According to LDA, hcp cobalt has a DOS within ~0.4 eV of EF of 1.189 states/eV per atom, a near-EF spin polarization of -29.61 % and a largest atomic spin magnetic moment of 1.546 Bohr magnetons. In the lab, it shows an ordered moment of 1.71 μB (powder, for Co). At the HSE06 level, the (11-20) AgCuSr surface (P-6m2) (6.7-Å-thick slab) shows a calculated E_gap of 0.0 eV. According to r2SCAN+SOC, the (11-20) BaGaZn surface (P6₃/mmc) (4.4-Å-thick slab) has a workfunction of 2.8 eV. According to LDA, the (100) Ag₂LaSn₂ surface (I4/mmm) (4.5-Å-thick slab) (remark: doubtful: it includes the strain energy of another functional's geometry) has a γ_surf of 1.1 J m⁻². According to HISS, ZrAuIn (P63mc) has a DOS within ~0.2 eV of EF of 0.208 states/eV per atom. According to optPBE-vdW, a neutral silicon monovacancy (V_Si) in triiron silicide (P4/mmm) (supercell size: 32 atoms, chemical potential limit: Fe-rich) (remark: doubtful: it includes the strain energy of another functional's geometry) has a ΔEf of 2.1 eV. At the r²SCAN level, O substituting for C (site 1 of 6) in TiHf4NbC6 (P3m1) (1 in 24) (remark: doubtful) shows an energy of substitution of -4.2 eV. According to HSE06, the (110) ordered Mg₀.₈Zn₀.₂In surface (P4/mmm) (6.7-Å-thick slab) has a workfunction of 3.9 eV. At the HSE06 level, a neutral native tellurium interstitial (Teᵢ) in K₂O₆SnTe (R3) (calculated in a cell of 30 atoms) shows a calculated largest energy gap near the Fermi level of 2.760 eV and a calculated highest occupied to lowest unoccupied eigenvalue gap of 1.569 eV. At the r2SCAN+rVV10 level, nitrogen incorporated on the carbon sublattice (N_C) (site 4 of 4) in C₇Hf₅Ta₂ (C2/m) (substitution level 1/21) shows a DOS within ~0.4 eV of EF of 0.212 states/eV per atom. At the r²SCAN level, the (11-20) CoNi₅ surface (P-6m2) (3.7-Å-thick slab) shows a workfunction of 4.3 eV. According to r²SCAN, Na substituting for Ge in α-cristobalite GeO2 (P41212) (1 in 8) has a total magnetization of the cell of 1 Bohr magnetons and a largest atomic spin magnetic moment of 0.444 Bohr magnetons. At the SCAN+rVV10 level, indium incorporated on the silicon sublattice (In_Si) (next to 4 Nb, 9 Si and 1 Ti) in Nb₂Si₆Ti (C222) (substitution level 1/24) shows a DOS within ~0.4 eV of EF of 0.277 states/eV per atom. According to TASK, a neutral aluminum antisite on the gallium site (Al_Ga) in Al₄GaPt (Fddd) (calculated in a cell of 24 atoms) has a DOS within ~0.4 eV of EF of 0.216 states/eV per atom. According to HSE06, carbon incorporated on the nitrogen sublattice (C_N) (4-fold site) in Ca₃Li₄N₆Si₂ (C2/m) (substitution level 1/12) (remark: doubtful: it includes the strain energy of another functional's geometry) has an energy of substitution of 3.6 eV. According to PBEsol, a (100) slab of RhSrZn (slab thickness of about 9 Å, surface indexed in the ordered cell) has a workfunction of 3.2 eV.